Calculated properties

[DFT-PBEsol] bcc Fe (Im-3m), (001) surface, 12.5 Å film: electron work function = 4.0 eV; vs measured: work function = 4.67 eV ((001) face)
[SCAN] GeS, antimony substituting for germanium in a sheet, Sb doping level: 25% (remark: doubtful): electron work function = 4.3 eV
[DFT-PBEsol] Ir2Cu (I4/mcm), (101) surface, 5.3 Å film: electron work function = 5.2 eV
[DFT (LDA)] FePtNi2(110) surface (Pmmm), d_slab = 4.2 Å: electron work function = 5.5 eV
[optB88-vdW] NbWS4 (Cm), 2D form, 1-layer: electron work function = 6.1 eV
[DFT-r2SCAN] α-TiO(010) surface (C2/m), d_slab = 8.2 Å: electron work function = 2.7 eV; vs measured: TiO (phase not stated): work function = 4.7 eV (photoemission spectroscopy)
[DFT-PBEsol] Ru, slab model of the (0001) surface, ≈13 Å thick, Ru → Pd substitution at the outermost Ru sites: electron work function = 5.1 eV
[DFT-PBE] AuAl (P21/m), (100) surface, 6.4 Å film: electron work function = 4.3 eV
[DFT (LDA)] Co2Pd(11-20) surface (P-3m1), d_slab = 3.8 Å: electron work function = 5.0 eV
[DFT-PBE] AlCu, (001) film, about 13 Å thick (on the ordered crystal's own axes), with Ag for the outermost Cu: electron work function = 4.1 eV
[DFT-r2SCAN] Ni(001) surface, d_slab = 15.8 Å: electron work function = 5.0 eV; vs measured: work function = 5.22 eV ((001) face)
[DFT (LDA)] half-Heusler MgCuSn(110) surface, d_slab = 8.7 Å: electron work function = 4.5 eV